Computed values

GaN: GaN with 1 C, 1 Mg and 1 H added, and 1 Ga and 2 N removed, structure e5e0c2; PBEsol; energy change from the start -1.57 eV
Me2N–GeMe3 precursor at a temperature of 200 °C; B3LYP-D3(BJ) energies with OrbMol vibrations in transition-state theory; base-10 logarithm of the selectivity for oxide 9.56
Nb3Rh2Pb2 in I4/mmm, No. 139; r²SCAN+rVV10; density 10.74 g/cm3; cohesive energy per atom 5.54 eV per atom; total DOS at the Fermi energy 0.831 per eV per atom
Pb3Ta4O13 in R3m, No. 160, Ta-site Pt (PtTa); the study of a defect (r²SCAN, against HSE06's band edges); defect formation enthalpy at mid-gap EF under the growth conditions most favourable to the defect 0.37 eV; defect emission peak energy 1.97 eV; classical capture barrier height in the configuration coordinate diagram 0.88 eV
Ir/ZnS(3 ML)/GaP(110); PBE; electron injection barrier 1.40 eV; work of separation per unit area 1.00 J/m2; interface slope parameter S 0.20
barite-type BaCrO4; r²SCAN+U; heat of formation -2.51 eV per atom [lab value: formation enthalpy = -1446 kJ/mol (298 K)]
Na3YCl6 in R3, No. 146; r²SCAN+rVV10; cell volume per atom 25.4 Å^3/atom [lab value: Na3YCl6 (P21/c): volume = 25.23 Å³/atom (293 K, diffraction)]
SiC: 4H-SiC with 3 N added and 1 C removed, structure 156669; DFT (r2SCAN); energy change from the start -1.97 eV